Formula; Symmetry; experimental value; Theory; Remark; Mean atomic volume [Å³ per atom]
Zn5CdS5Se; P2; -; r2SCAN; -; 21.0
MgCdZn2Se4; Cm; -; HSE06; -; 25.3
TaNb5S8; Pm, no. 6; -; r2SCAN; -; 19.4
CsLi3Ta3NbS12; R-3, no. 148; -; MACE-MPA-0 (machine-learned potential); -; 20.6
Ba6ScAl3O12; Amm2, no. 38; -; SevenNet-0 (machine-learned potential); -; 15.7
AlAsO4; Cmmm, no. 65; AlAsO4 (P3121): volume = 13.61 Å³/atom (173 K, diffraction); MACE-MPA-0 (machine-learned potential); -; 9.3
Ba4LiAg3Hf2S10; P1, no. 1; -; PBEsol; -; 23.4
SnBi2PbO6; R3, no. 146; -; MACE-MPA-0+D3(BJ) (machine-learned potential); -; 16.0
LiLa2O3H; Immm, no. 71; -; HSE06; -; 12.3
HfTe3Se; Ama2, no. 40; -; PET-OMAD-S (machine-learned potential); -; 28.8
Hf2TiPt2NiAl3; Amm2, no. 38; -; OFR2; -; 16.0
stannite Cu2HgSnSe4; I-42m; volume = 24.25 Å³/atom (diffraction); optB88-vdW; -; 26.2
CaZnW2O8; I-4; -; HSE06; -; 12.1
Ta5W3; Im-3m, no. 229; -; r2SCAN+D3(BJ)-ATM+SOC; -; 17.0
Cu3AsSe4; Pmm2, no. 25; -; r2SCAN; -; 21.6
α-PbCl2-type MnF2; -; MnF2 (P42/mnm): volume = 13.11 Å³/atom (diffraction); HSE06; not the ground state; 11.3
YNiIn2; Cmcm, no. 63; volume = 20.52 Å³/atom (diffraction); MACE-MPA-0 (machine-learned potential); -; 21.0
Zr2CrTi3; P63/mmc; -; PET-OMat-S (machine-learned potential); -; 18.2
MoPt; P4/mmm; -; BEEF-vdW; -; 15.6
Ir2PdSn4; R-3m, no. 166; -; SevenNet-l3i5 (machine-learned potential); -; 21.2
CaBiO2I; Cmcm, no. 63; -; MACE-MPA-0+D3(BJ) (machine-learned potential); -; 21.2
Ag2GeSTe2; Cmc21, no. 36; -; PBEsol; -; 27.0
Al2TeSSe; Cc, no. 9; -; mBEEF; -; 29.2
In6CP2; P-1, no. 2; -; PET-MAD-S 1.6 (machine-learned potential); -; 21.7